Computed values

| formula | symmetry | case | method | remark | result | experiment |
|---|---|---|---|---|---|---|
| In3NSb2 | P3m1 | - | optB86b-vdW | - | density of states within about 0.2 eV of the Fermi energy 0.252 states/eV per atom | - |
| rhombohedral Ba₃Ag₂ | No. 148 | uniaxially strained by +2% along [112̄0] | DFT (PBEsol) | - | density of states within about 0.4 eV of the Fermi energy 0.908 states/eV per atom; elastic strain energy 0.820 meV per atom; uniaxial stress (tension positive) 0.377 GPa | - |
| tetragonal WCu | No. 123 | biaxial ε_∥ = -2%, (001) plane | DFT (PBEsol) | - | strain perpendicular to the (001) plane 2.843 % | - |
| HfTa2CN2 | P3m1 | - | DFT (PBEsol) | - | atomic volume 11.0 Å³/atom | - |
| monoclinic CdZnP₂S₆ | No. 5 | under biaxial strain of +2% in the (001) plane, other dimensions fixed | PBE+D3(BJ) | - | average nearest-neighbor distance 2.167 Å; minimum distance from Zn to its nearest neighbors 2.580 Å; maximum first-shell Zn–neighbour separation r_max 2.597 Å | - |
| tetragonal Tl₄PbTe₃ | No. 140 | biaxial ε_∥ = +2.25%, (001) plane | PET-MAD-S 1.6 (machine-learned potential) | - | elastic strain energy 5.261 meV per atom; average in-plane stress (tensile positive) 1.087 GPa | - |
| trigonal Sc₂YN₃ | No. 164 | - | MACE-MPA-0 (machine-learned potential) | without LO-TO splitting | highest phonon wavenumber at q = 0 (without LO–TO splitting) 626 cm^-1 | - |
| antiperovskite Co₃InN | - | uniaxially strained by -2% along [111] | DFT (PBE) | - | density of states within about 0.2 eV of the Fermi energy 0.588 states/eV per atom; near-E_F spin polarization -38.53 %; maximum local spin moment 0.956 Bohr magnetons; elastic strain energy 3.645 meV per atom; uniaxial stress (tension positive) -4.850 GPa | - |
| tetrataenite (NiFe) | - | relaxed from Cmmm | MACE-MPA-0 (machine-learned potential) | - | formation energy from the elements -0.05 eV per atom | - |
| monoclinic Mo₃FeN₄ | No. 10 | - | DFT (PBE) | - | minimum distance from N to its nearest neighbors 2.120 Å; maximum first-shell N–neighbour separation r_max 2.185 Å | - |
| monoclinic SiGe₅N₈ | No. 6 | - | DFT (r2SCAN) | - | atomic volume 12.0 Å³/atom | - |
| orthorhombic GaAlNSb | No. 25 | - | revPBE | - | density of states within about 0.2 eV of the Fermi energy 0.312 states/eV per atom; average electron speed at the Fermi level 7.486 10⁵ m/s | - |
| beta-Si₃N₄ | - | - | DFT (PBE) | doubtful: it includes the strain energy of another functional's geometry | formation energy from the elements -1.15 eV per atom | formation enthalpy = -828 kJ/mol (powder, 298.15 K, fluorine combustion calorimetry) |
| TaWTiN3 | P-62m | - | DFT (PBEsol) | - | atomic volume 10.6 Å³/atom | - |
| ZrTiO4 | I-4m2 | +2.4% uniaxial strain along [110] | DFT-LDA | - | calculated E_g^dir 2.365 eV | unstrained ZrTiO4 (alloy, Pbcn): band gap = 3.65 eV (diffuse reflectance at room temperature) |
| tetragonal ZrCrMnOs | No. 119 | constrained to the ZrMoMnOs lattice | DFT (r2SCAN) | - | density of states within about 0.4 eV of the Fermi energy 1.092 states/eV per atom; near-E_F spin polarization 36.02 %; maximum local spin moment 3.831 Bohr magnetons | - |
| tetragonal In₆GaP₅As₂ | No. 107 | biaxial ε_∥ = +1.6%, (001) plane | DFT (PBEsol) | - | calculated E_gap 0.00 eV | - |
| tetragonal Ca₄PBiO | No. 107 | - | MACE-MPA-0 (machine-learned potential) | - | atomic volume 25.1 Å³/atom | - |
| Cu2CdGeTe4 | I-4 | +1.5% biaxial strain in the (110) plane | PET-OMAD-S (machine-learned potential) | - | atomic volume 28.7 Å³/atom | - |
| Ba2TaTiO6 | Fm-3m | - | TPSS | - | density of states within about 0.2 eV of the Fermi energy 0.235 states/eV per atom | - |
| rhombohedral Li₂NbBiO₆ | No. 148 | - | DFT (PBE) | - | Debye temperature from elastic wave velocities 517.4 K | - |
| hexagonal WMoS₂Te₂ | No. 187 | pressure: 2 GPa | PBE+D3(BJ) | without LO-TO splitting | highest phonon wavenumber at q = 0 (without LO–TO splitting) 410 cm^-1 | - |
| rhombohedral Mg₂CdZn₅O₈ | No. 160 | - | SCAN | doubtful: it includes the strain energy of another functional's geometry | formation energy from the elements -1.88 eV per atom | - |
| Rb5Cl4I | P4/mmm | on the lattice of Cs5Cl4I | PBE0@PBE | - | calculated E_gap 5.16 eV | - |
| rhombohedral Nb₃Mo₃Al₂ | No. 155 | biaxial ε_∥ = +2%, (0001) plane | revPBE | - | calculated E_gap 0.00 eV | - |
| orthorhombic In₄GaSb₅ | No. 44 | uniaxially strained by +2.4% along [001] | PET-OMAD-S (machine-learned potential) | - | atomic volume 33.5 Å³/atom | - |
| hexagonal MnCo | No. 187 | - | SevenNet-l3i5 (machine-learned potential) | - | atomic volume 10.3 Å³/atom | - |
| orthorhombic Ti₂HfMoSi₄ | No. 25 | - | DFT (PBE) | doubtful | unit cell dimension a 3.075 Å; cell parameter along the b axis 8.239 Å; lattice parameter c 4.941 Å | - |
| rhombohedral Al₂NP | No. 160 | - | DFT (PBEsol) | without LO-TO splitting | highest phonon wavenumber at q = 0 (without LO–TO splitting) 641 cm^-1 | - |
| NiAs-type CrSb | - | pressure: 5 GPa | DFT (PBE) | - | net spin moment 1.19 μB per atom | - |
| WMoS₄ | - | atomically thin sheet, ε_biax = +1.5% in plane | PET-OMAD-S (machine-learned potential) | - | elastic strain energy 6.851 meV per atom; mean in-plane stress (σ_xx + σ_yy)/2 (negative in compression) 2.491 N/m | - |
| In2GaSb2As | Imm2 | - | PET-OMAD-S (machine-learned potential) | - | lowest zone-center optical phonon frequency (negative if imaginary) 37.10 cm^-1 | - |